Calculated properties

[r²SCAN+D3(BJ)] K3P (space group Fm-3m): mean electron effective mass = 0.20 m_e
[PBEsol] C14 SrMg2 (space group P63/mmc), on the lattice of BaMg2: density of states within about 0.4 eV of the Fermi level = 0.757 states/eV per atom
[PET-MAD-S 1.6 (machine-learned potential)] zinc-blende AlSb, -3% biaxial strain parallel to (110): volume = 28.4 Å³/atom; vs expt.: unstrained AlSb (F-43m): volume = 28.86 Å³/atom (diffraction)
[PBE+D3] CaMg2N2 (space group P-3m1): volume = 13.4 Å³/atom
[BLYP] TaNbC2 (space group P4/mmm) (remark: doubtful: it includes the strain energy of another functional's geometry): formation energy = -0.63 eV/atom
[PBEsol] NaSbF6 (space group Fm-3m), pressurized to 1.5 GPa: computed band gap = 5.04 eV
[LDA] CsCl-type InRh (space group Pm-3m): density of states within about 0.2 eV of the Fermi level = 0.559 states/eV per atom, mean Fermi velocity = 4.078 10⁵ m/s, Drude plasma energy (mean over directions) = 5.086 eV, resistivity times mean free path, ρλ (mean over directions) = 11.63 10⁻¹⁶ Ω m²
[mBJ] TiSi2C3 (space group P3m1): hole mass (harmonic mean over directions) = 0.825 m_e
[PBEsol] Cd2ZnSe3 (space group I-4m2): volume = 26.2 Å³/atom
[PBEsol] CaB6 (space group Pm-3m): shear modulus (Hill average) = 84.25 GPa, Young's modulus (Hill average) = 213.5 GPa, elastic constant C11 = 439.5 GPa, elastic constant C12 = 9.29 GPa, elastic constant C44 = 39.55 GPa, Poisson's ratio (Hill average) = 0.267; vs expt.: Young's modulus = 451 GPa (298 K)
[optB88-vdW] half-Heusler ScAuSn (space group F-43m), at 1.5 GPa: volume = 22.7 Å³/atom; vs expt.: ScAuSn (F-43m) at ambient pressure: volume = 22.04 Å³/atom (diffraction)
[HSE06@PBE] wurtzite AlN (space group P6_3mc): computed band gap = 5.55 eV; vs expt.: band gap = 6.2 eV (adamantine, 300 K)
[rSCAN] ZrSiC2 (space group P3m1), -1.2% [11-20] uniaxial strain: hole mass (harmonic mean over directions) = 0.358 m_e
[r2SCAN] rock-salt ZrC: Drude plasma energy (mean over directions) = 3.220 eV, resistivity times mean free path, ρλ (mean over directions) = 32.36 10⁻¹⁶ Ω m², Poisson's ratio (Hill average) = 0.201, longitudinal speed of sound in a polycrystal = 8.382 km/s, transverse speed of sound in a polycrystal = 5.127 km/s, elastic Debye temperature = 715.5 K; vs expt.: Poisson's ratio = 0.2 (face-centred cubic), longitudinal speed of sound = 8.24 km/s (298 K), Debye temperature = 690 K (NaCl type, from elastic constants)
[GW (G0W0@PBE)] zinc-blende AlAs, +0.5% [111] uniaxial strain: computed band gap = 2.00 eV; vs expt.: unstrained AlAs (F-43m): band gap = 2.16 eV
[r2SCAN] ScYN2 (space group P4/nmm): formation energy = -2.06 eV/atom
[PET-OMat-S (machine-learned potential)] marcasite-type FeSe2, pressurized to 6 GPa: volume = 15.9 Å³/atom; vs expt.: FeSe2 (Pnnm) at ambient pressure: volume = 16.51 Å³/atom (148 K, diffraction)
[PBEsol] B2 ZnAu (space group Pm-3m): density = 14.24 g/cm³, mean distance to the nearest neighbour = 2.709 Å, lattice constant a = 3.128 Å, mean distance from the Zn site to its 8 nearest neighbours = 2.709 Å; vs expt.: a = 3.19 Å (diffraction)
[SCAN] ordered Ge0.5Si0.5C (space group R3m): volume = 11.6 Å³/atom
[PBEsol] AlBPSb (space group P3m1), +2.4% [0001] uniaxial strain: transverse speed of sound in a polycrystal = 3.803 km/s, elastic Debye temperature = 464.3 K
[revTPSS] B1 BaS: hole mass (harmonic mean over directions) = 0.600 m_e
[GFN1-xTB (tight binding)] δ-TiN: volume = 9.2 Å³/atom; vs expt.: volume = 9.49 Å³/atom (diffraction)
[PBEsol] NaBi (space group P4/mmm): volume = 27.8 Å³/atom
[GFN1-xTB (tight binding)] alpha-Sn (space group Fd-3m): volume = 34.4 Å³/atom; vs expt.: volume = 34.19 Å³/atom (diffraction)